compound; symmetry; case; experiment; functional; remark; result
monoclinic ordered Mg₀.₇₅Hg₀.₂₅O; P2/m; -; -; DFT-PBEsol; doubtful: the gap is so narrow that the bands may be crossed or inverted; calculated lowest direct bandgap 0.116 eV
trigonal WSTe; P3m1; -; -; PBE+D3(BJ); -; average volume per atom 20.5 Å³ per atom
tetragonal Ba₃Ti₂SnO₉; P4/mmm; at 8 GPa; -; DFT-PBE; -; "cell parameter a 4.020 Å; unit-cell parameter c 12.02 Å; mass per unit volume 6.584 g/cm^3; average nearest-neighbor distance 2.152 Å; shortest bond length from Ti to its first coordination sphere 1.951 Å; first-shell Ti bond distance (max.) 2.010 Å"
rhombohedral AlBN₂; R3m; -1% biaxial strain in the (0001) plane; -; DFT-PBEsol; -; calculated band-gap energy 2.92 eV
K2PdC2; P-3m1; +2.4% uniaxial strain along [0001]; -; vdW-DF-cx; -; lowest zone-center optical phonon frequency (negative if imaginary) 55.77 cm^-1
monoclinic TaTiS₂Se₂; C2/m; +1.5% biaxial strain in the (100) plane, other dimensions held; -; PBE+D3(BJ); -; "density of states N(E) averaged over approximately E_F ± 0.2 eV 0.437 states/eV per atom; E(ε) − E(0) 4.606 meV/atom; average in-plane stress (σ_xx + σ_yy)/2 (tensile > 0) 2.567 GPa"
monoclinic Ru₃IrO₈; C2/m; -0.75% biaxial strain in the (001) plane; -; DFT-PBEsol; -; "density of states N(E) averaged over approximately E_F ± 0.4 eV 0.553 states/eV per atom; E(ε) − E(0) 1.124 meV/atom; average in-plane stress (σ_xx + σ_yy)/2 (tensile > 0) -2.171 GPa"
cubic LaRu₄P₁₂; Im3̄; -1% biaxial strain in the (001) plane; -; DFT-PBE; -; "density of states N(E) averaged over approximately E_F ± 0.4 eV 0.180 states/eV per atom; E(ε) − E(0) 3.241 meV/atom; average in-plane stress (σ_xx + σ_yy)/2 (tensile > 0) -3.368 GPa"
hcp Tc; -; +2.4% uniaxial strain along [1-100]; unstrained Tc (P63/mmc): volume = 14.30 Å³/atom (diffraction); DFT-PBEsol; -; average volume per atom 14.1 Å³ per atom
orthorhombic K₄ZnP₂; C222₁; +4.5% biaxial strain in the (001) plane, other dimensions held; -; DFT (LDA); -; "E(ε) − E(0) 17.80 meV/atom; average in-plane stress (σ_xx + σ_yy)/2 (tensile > 0) 1.948 GPa"
YCrO3; Pnma; -; -; DFT-HSE06; not the ground state; magnetization M 0.60 μB/atom
hexagonal Mo₃ReS₈; P6̄m2; -; -; optB88-vdW; -; density of states N(E) averaged over approximately E_F ± 0.4 eV 0.257 states/eV per atom
monoclinic PtCu₃; P2/m; -; -; DFT-PBE; -; "density of states N(E) averaged over approximately E_F ± 0.2 eV 0.395 states/eV per atom; mean carrier speed at the Fermi energy 6.269 10⁵ m/s"
orthorhombic Mo₂RhPt; Pmm2; -1.6% biaxial strain in the (100) plane; -; DFT-PBEsol; -; "density of states N(E) averaged over approximately E_F ± 0.2 eV 0.816 states/eV per atom; E(ε) − E(0) 8.641 meV/atom; average in-plane stress (σ_xx + σ_yy)/2 (tensile > 0) -5.808 GPa"
trigonal ordered Si₀.₅Sn₀.₅; P3m1; -1% biaxial strain in the (11-20) plane; -; DFT-PBEsol; -; average volume per atom 26.5 Å³ per atom
rhombohedral Zn₃InScO₆; R3m; -; -; SevenNet-0 (machine-learned potential); -; "VRH shear modulus G 44.17 GPa; isotropic Young's modulus in the Voigt–Reuss–Hill (VRH) scheme 119.8 GPa; elastic tensor component C11 213.6 GPa; elastic tensor component C12 133.0 GPa; elastic tensor component C13 87.30 GPa; elastic tensor component C33 207.1 GPa"